DFT results

PBEsol gives W5Mo2 (space group Fmmm, orthorhombic) a cell volume per atom of 16 Å^3/atom.
SevenNet-0 (machine-learned potential) gives K2O6BrCl (space group R3m, rhombohedral) a cell volume per atom of 19 Å^3/atom.
revPBE gives SrZn2PSb (space group P3m1) a cell volume per atom of 25 Å^3/atom.
r2SCAN predicts that Sr3CrN3 (space group P63/m, hexagonal) has a cell volume per atom of 20 Å^3/atom.
PBE predicts that KNi2In9 (space group P6/mmm, hexagonal) has a cell volume per atom of 25 Å^3/atom. Experimentally, it has a volume of 23.64 Å³/atom (293 K, diffraction).
SevenNet-l3i5 (machine-learned potential) gives PbSbAsO6 (space group P-31c, trigonal) a cell volume per atom of 14 Å^3/atom.
MACE-MPA-0 (machine-learned potential) predicts that Sn2PbO4 (space group P42/mbc, tetragonal) has a cell volume per atom of 19 Å^3/atom.
r2SCAN gives NbP (space group I41md, tetragonal) a cell volume per atom of 16 Å^3/atom.